PET-MAD-S 1.6 (machine-learned potential) run on Sn8AuPt3 in R-3 (remark: without LO-TO splitting) finished: highest Γ-point phonon frequency = 166 cm⁻¹
PET-OMat-S (machine-learned potential) run on MnHf4 in Ibam (remark: without LO-TO splitting) finished: highest Γ-point phonon frequency = 281 cm⁻¹
GGA-PBEsol run on Ta2BaKO6 in Fm-3m (remark: without LO-TO splitting) finished: highest Γ-point phonon frequency = 821 cm⁻¹
MACE-MPA-0 (machine-learned potential) run on ordered Ba0.8Sr0.2O in I4/m (remark: without LO-TO splitting) finished: highest Γ-point phonon frequency = 285 cm⁻¹
SevenNet-l3i5 (machine-learned potential) run on FeV2 in P-3m1 (remark: without LO-TO splitting) finished: highest Γ-point phonon frequency = 288 cm⁻¹
PET-MAD-S 1.6 (machine-learned potential) run on HgPbSeTe in P3m1 (remark: without LO-TO splitting) finished: highest Γ-point phonon frequency = 164 cm⁻¹
r²SCAN run on CuSrO2 in Cmmm (remark: without LO-TO splitting) finished: highest Γ-point phonon frequency = 540 cm⁻¹ [expt.: CuSrO2 (Cmcm): highest zone-centre phonon 580 cm⁻¹ (single crystal, polarized far-infrared reflectivity fit)]
PET-OMAD-S+D3(BJ) (machine-learned potential) run on C2N4O4S3 in C2/c, at 4.5 GPa (remark: without LO-TO splitting) finished: highest Γ-point phonon frequency = 1546 cm⁻¹